Cs3SbO3 (P213): calculated and measured properties

Volume
- calculated, r²SCAN: 27.87 Å³/atom
- calculated, r²SCAN+rVV10: 26.72 Å³/atom
- calculated, HSEsol: 26.79 Å³/atom
- measured: 27.24 Å³/atom (293 K, diffraction)